orthorhombic RhGe2 (Pnnm) by r²SCAN+rVV10 → computed band gap 0.00 eV
InSb-I by hybrid DFT (HSE06) → computed band gap 0.27 eV; vs expt.: band gap 0.24 eV (zinc blende)
SO2 (Aea2) by evGW0@r²SCAN → computed band gap 6.77 eV
LiCuHfBr6 (R3), +1.5% shear strain between [1-100] and [0001] by r²SCAN+D3(BJ) → computed band gap 2.09 eV
tetragonal Cu2InAlTe4 (I-4) by HSE12 → computed band gap 1.91 eV
tetragonal CuO (P42/mmc), at the lattice parameters of PdO by DFT-PBEsol → computed band gap 0.00 eV
Ba2Cl5 (Ibam) by AM05 → computed band gap 0.00 eV
orthorhombic Sc2AlN3 (Pmmm) by hybrid DFT (HSE06) → computed band gap 1.47 eV
cubic Cs2SrZnBr6 (Fm-3m) by GW (G₀W₀@HSE06) → computed band gap 5.67 eV
Sn3Pb2Si3 (P3m1), on the lattice of Sn3Ge2Si3 by DFT-PBEsol → computed band gap 0.00 eV
Sc8Si3C3 (C2) by DFT-PBEsol → computed band gap 0.00 eV
cubic CH4 (I-43m), at p = 2 GPa by DFT (LDA) → computed band gap 7.80 eV
tetragonal Bi3S3O2 (I4/mmm) by HSE06+D3(BJ) → computed band gap 0.75 eV
orthorhombic Li2Se (Fdd2) by SCAN → computed band gap 3.39 eV
tetragonal KNaMg2P2 (P4mm) by N12-SX → computed band gap 2.25 eV
SiSn (C2/c) by HSEsol → computed band gap 0.66 eV
hexagonal BaCu2 (P6/mmm) by MS-B86bl → computed band gap 0.00 eV
trigonal CsYS2O8 (P-3m1) by DFT (r2SCAN) → computed band gap 5.94 eV
monoclinic Be2Hg4TeSe5 (Cm), under biaxial strain of -3% in the (001) plane by PBE0 → computed band gap 1.68 eV
monoclinic Rh3Pt6Zn2Cd (C2/m) by BLYP → computed band gap 0.00 eV
monoclinic AgP3O6 (P2/m) by MS-B86bl → computed band gap 1.50 eV
rhombohedral Cd5SSeTe3 (R3m), uniaxially strained by -0.8% along [0001] by hybrid DFT (HSE06) → computed band gap 1.02 eV
rhombohedral SrZrN2 (R-3m) by M06-SX → computed band gap 1.33 eV
tetragonal SnGeS4 (I-4) by HLE17 → computed band gap 2.56 eV
K2ScSbTe3S (Pm), +2.4% uniaxial strain along [001] by HSEsol → computed band gap 1.89 eV
Al2PBi (I-42d), +1.5% uniaxial strain along [001] by hybrid DFT (HSE06) → computed band gap 1.56 eV
monoclinic KNaLi2Be4Sb4 (C2/m) by mBEEF → computed band gap 1.07 eV
orthorhombic Zr2CoIr3In2 (C222), +3% equibiaxial strain in (010), other strain components zero by DFT (r2SCAN) → computed band gap 0.00 eV
orthorhombic SrCaRh4Sn4 (Cmmm) by TM → computed band gap 0.00 eV
monoclinic Ti5Te (C2/m) by hybrid DFT (HSE06) → computed band gap 0.00 eV
triclinic ZnCd2Al2Se6 (P1) by hybrid DFT (HSE06) → computed band gap 2.50 eV
cubic Li2S by HSEsol → computed band gap 4.21 eV